| crystal | space group | system | theory | remark | result | expt. |
|---|---|---|---|---|---|---|
| CeTe | - | film with its surfaces parallel to the (110) planes, ca. 8 Å thick, outermost cerium exchanged for yttrium | LDA | - | average nearest-neighbor distance 3.175 angstrom; thickness between the outermost atoms 5.379 angstrom; distance from a substituted site to the nearest host atom in the film 3.091 angstrom | - |
| AuPS4 | I-4, No. 82 | (100)-oriented surface, t_film = 6.6 Å | HSEsol | - | ionization energy 6.92 eV | - |
| GeSiO4 | Cmmm, No. 65 | (010)-oriented surface, t_film = 6.1 Å | HSE06@PBE | - | calculated band-gap energy 4.23 eV | - |
| GaInSSe | R3m, No. 160 | - | PBE+D3(BJ) | - | wavenumber of the lowest-lying optical phonon at the Brillouin zone centre (negative if imaginary) 52.22 1/cm | - |
| CdHgSr4Ge2 | R-3m, No. 166 | neutral vacant strontium site (Va(Sr)) (next to 3 Cd, 4 Ge and 1 Hg), 32-atom supercell, elemental reference states | GGA-PBEsol | - | ΔE_f 1.04 eV | - |
| Ru2GeSi | P4/mmm, No. 123 | (110)-oriented surface, t_film = 6.3 Å | WC | - | electronic DOS in a window of about ±0.2 eV centered on the Fermi energy 0.593 states/eV per atom | - |
| MoS2 | - | neutral sulfur-on-molybdenum antisite (S(Mo)) in a sheet, biaxial strain ε_∥ = +1.5%, cell size 36 atoms | LDA | - | ionization energy 5.80 eV | - |
| Ga2InP2As | Imm2, No. 44 | - | GGA-PBE | - | cell length a 4.035 angstrom; lattice constant b 12.18 angstrom; c-axis lattice parameter 5.739 angstrom; mass density 4.607 g cm⁻³; average nearest-neighbor distance 2.435 angstrom; minimum interatomic distance 2.387 angstrom | - |
| CoPtGeSi | Pmc21 | - | optB88-vdW | doubtful: it includes the strain energy of another functional's geometry | ΔE_f -0.37 eV per atom | - |
| TiHf4S10 | C2/m, No. 12 | nanosheet, 1-layer | LDA | - | calculated band-gap energy 0.54 eV | - |
| MgH4O2Cl2 | C2/m, No. 12 | neutral interstitial lithium atom (Li(i)), 36-atom supercell, elemental reference states | SevenNet-l3i5 (machine-learned potential) | - | ΔE_f -1.09 eV | - |
| A-La2O3 | - | - | GGA-PBEsol | - | volume 15.9 A^3/atom | La2O3 (Ia-3): volume 18.62 Å³/atom (diffraction) |
| K2LiP | Cmcm | - | GW (G0W0@PBEsol) | - | calculated band-gap energy 1.47 eV | - |
| hcp Ag | P63/mmc | Zn substituting for Ag, 1 in 36 | GGA-PBE | doubtful | electronic DOS in a window of about ±0.4 eV centered on the Fermi energy 0.253 states/eV per atom | - |
| Si2CGe | R3m, No. 160 | neutral carbon-on-germanium antisite (C(Ge)), +0.5% biaxial epitaxial strain on (0001) (ordered-phase indexing), 28-atom simulation cell | GGA-PBE | - | electronic DOS in a window of about ±0.4 eV centered on the Fermi energy 0.172 states/eV per atom | - |
| Sn4S7Se | P1, No. 1 | bromine incorporated on the sulfur sublattice (Br(S)) (site 4 of 7), 1 of 14 replaced | PBE+D3(BJ) | - | cell length a 3.721 angstrom; lattice constant b 6.411 angstrom; c-axis lattice parameter 12.39 angstrom; doped-site bond distance d_avg, averaged over the 3 nearest neighbours 2.866 angstrom; relative change in volume per atom 2.688 % | - |
| α-cristobalite SiO2 | - | neutral vacant oxygen site (Va(O)), 24-atom host supercell | HSE06@PBE | - | calculated maximum gap around the Fermi energy 7.190 eV; calculated energy separation between the highest filled and lowest empty states 7.190 eV | undoped SiO2 (phase not stated): band gap 9.2 eV |
| GaSe | - | silicon incorporated on the gallium sublattice (Si(Ga)) in a sheet, biaxial ε_∥ = +2%, doping level 1 in 18 | MACE-MPA-0 (machine-learned potential) | - | substitutional energy 0.85 eV | - |
| L12 Au3Ni | Pm-3m, No. 221 | (111)-oriented surface, t_film = 6.8 Å | GGA-PBEsol | - | vacuum work function 5.37 eV | - |
| Zn4CaSrP4 | C2/m, No. 12 | - | PET-OMat-S (machine-learned potential) | - | transverse sound velocity v_t of the polycrystalline aggregate 3.136 km/s; elastic-constant Debye temperature T_D 379.8 K | - |
| Mo5W | P2/m, No. 10 | tantalum incorporated on the tungsten sublattice (Ta(W)), 16.7% Ta-doped | GGA-PBEsol | - | electronic DOS in a window of about ±0.4 eV centered on the Fermi energy 0.602 states/eV per atom | - |
| LuF3 | P-3c1, No. 165 | (0001)-oriented surface, t_film = 6.8 Å | GGA-PBEsol | - | average nearest-neighbor distance 2.239 angstrom; z_max − z_min of the slab's atomic positions 5.712 angstrom; minimum interatomic distance 2.191 angstrom | - |
| GeSi3C3Sn | P3m1 | Ga substituting for Ge, 1 in 4 | r²SCAN | doubtful: it includes the strain energy of another functional's geometry | substitutional energy -0.18 eV | - |
| NbTiCN | R3m, No. 160 | - | GGA-PBEsol | - | volume 10.2 A^3/atom | - |